DFT results

formula; space group; system; functional; remark; result; expt.
TlAg3Cu4Al8Te16; P1; no spin; HSEsol; -; density 5.50 g/cm³; -
Ba2GeTe2S2; P21/m; -; hybrid DFT (HSE06); -; "calculated least direct gap 1.78 eV; calculated band gap with spin-orbit coupling 1.49 eV"; -
Ag2MgSiTe4; I-42m, No. 121; -; hybrid DFT (HSE06); -; energy of formation -0.4 eV/atom; -
F30O6Te7; R-3, No. 148; manganese dopant on a tellurium site (Mn_Te); the study of a defect (r2SCAN+rVV10, against HSE06's band edges); -; defect's formation energy in mid-gap, under the growth that favours it 3.81 eV; -
Ca2S5Sb2; P2_1/c, No. 14; -; r2SCAN+rVV10; -; energy of formation -1.3 eV/atom; -
α-IrV; -; -; DFT (r2SCAN); -; "density 14.85 g/cm³; energy above competing phases -47 meV/atom; cohesive energy 6.50 eV/atom; states at Fermi level 0.38 per eV per atom"; -
B6Ba6O18SrZr; R-3, No. 148; -; DFT (r2SCAN); -; "shear modulus 35 GPa; Young's modulus 89 GPa"; -
Cs2CoSiO4; Cmc21; neutral O vacancy, O-rich; r2SCAN+U; -; defect formation energy 5.6 eV; -
Nb2Zr; I4/mmm, No. 139; -; DFT (r2SCAN); -; bulk modulus 130 GPa; -
C16CuTa8Zr7; P-1, No. 2; -; DFT (r2SCAN); -; volume 12 Å³/atom; -
Al4B6O15; R3; (40-41) surface; r2SCAN+rVV10; may be polar; surface energy 1.6 J/m2; -
Ga2LaMg5 (011); Amm2, No. 38; -; r2SCAN+rVV10; -; surface energy 0.8 J/m2; -
GaV3O9; C2/c; -; hybrid DFT (HSE06); -; calculated band gap 4.0 eV; -
ilmenite NaNbO3; -; -; hybrid DFT (HSE06); -; "calculated least direct gap 5.77 eV; density 4.22 g/cm³; energy above competing phases -61 meV/atom"; "NaNbO3 (Pbcm): smallest direct gap 4.45 eV (295 K, spectroscopic ellipsometry); NaNbO3 (orthorhombic, Pbcm): density 4.55 g/cm³"
L10 FePt (101); P4/mmm, No. 123; -; DFT (r2SCAN); on (101), next to Fe, at a higher saddle than the lowest, with the bond at 1.64 Å; transition-state energy for splitting H2S in r2SCAN -0.418 eV; -
wurtzite GaN; P63mc; -; r2SCAN+rVV10; -; "electrons' distance to the next band at their edge 2.50 eV; holes' least distance to the next band, among the states near their edge 0.00 eV; hole mass in the lightest direction 1.41 mₑ; hole mass in the heaviest direction 1.72 mₑ; distance from the holes' edge to the other spin's 0.00 eV; holes' distance to the next band at their edge 0.00 eV"; hole mass 0.8 m_e (wurtzite, approximate)
trechmannite (AgAsS2); -; -; hybrid DFT (HSE06); -; "complexity factor of the holes in HSE06 4.6; hole mass in HSE06, in the lightest direction 1.78 mₑ; hole mass in HSE06, in the heaviest direction 1.89 mₑ; least vertical distance from the holes' band to the next, near its edge, in HSE06 0.01 eV; assured complexity factor of the holes in HSE06 4.6; assured density-of-states mass of the holes in HSE06 5.08 mₑ"; -
CuPt7N16; R-3; -; DFT (r2SCAN); -; net moment 0.0 μB/atom; -
Ga4Sr (101); I4/mmm, No. 139; -; DFT (r2SCAN); -; work function 3.0 eV; -
Au3Co2Hf3 (001); P4/mmm, No. 123; -; DFT (r2SCAN); -; work function 4.4 eV; -
Ca2GaSe4; P2_1/c, No. 14; -; the study of doping limits (r2SCAN+rVV10, against HSE06's band edges); -; p-type doping limit above the valence-band top 0.15 eV; -
Cd2O7Ta2 (110); C2/m, No. 12; -; DFT (r2SCAN); -; surface energy 0.8 J/m2; -
N6Zn; P2_1/c, No. 14; -; hybrid DFT (HSE06); -; calculated least direct gap 5.29 eV; -
Fe7Co4Ga; C2/m; -; DFT (r2SCAN); -; volume 12 Å³/atom; -
Ge2Te3; P-1; -; DFT (r2SCAN); -; "shear modulus 5 GPa; Young's modulus 13 GPa"; -
As14CdCs4; P2_1/c, No. 14; -; r2SCAN+rVV10; -; volume 34 Å³/atom; volume 33.59 Å³/atom (200 K, diffraction)
HfSn2 (11-21); P6_222, No. 180; -; DFT (r2SCAN); on (11−21), with the saddle 0.27 eV below the gas; barrier to splitting gaseous NH3 in r2SCAN 0.00 eV; -
B2LuRu; Pnma, No. 62; -; DFT (r2SCAN); -; "shear modulus 125 GPa; Young's modulus 312 GPa"; -
ordered Mg0.5Zn0.5Ag (110); Fm-3m, No. 225; -; r2SCAN+rVV10; -; surface energy 1.2 J/m2; -
B2Fe2Ir (211); P4/mbm, No. 127; -; DFT (r2SCAN); -; work function 4.8 eV; -
ordered Mg0.2Hg0.8Se; I-4m2, No. 119; -; r2SCAN+rVV10; -; "density 7.15 g/cm³; energy above competing phases 31 meV/atom; cohesive energy 2.30 eV/atom"; -
Y2O2(O2); C2/m; -; DFT (r2SCAN); -; net moment 0.0 μB/atom; -